epsilon-MoO<sub>3</sub>
functional: WC
theoretical E<sub>g</sub>^dir: 2.618 eV
lab value: MoO3 (orthorhombic alpha-MoO3, Pnma): smallest direct gap = 3.2 eV (nanostructure, diffuse reflectance spectroscopy)

ordered AlSe<sub>0.5</sub>S<sub>0.5</sub> (R3m, rhombohedral)
functional: HSE06
theoretical E<sub>g</sub>^dir: 3.271 eV

Pb<sub>3</sub>S<sub>2</sub>Se (P-3m1, trigonal), -3% (0001) biaxial strain, out-of-plane dimension fixed
functional: HSE06
theoretical E<sub>g</sub>^dir: 0.452 eV

MgZn5O6 (C222), +3% uniaxial strain along [001], other dimensions held
functional: PBEsol
theoretical E<sub>g</sub>^dir: 0.924 eV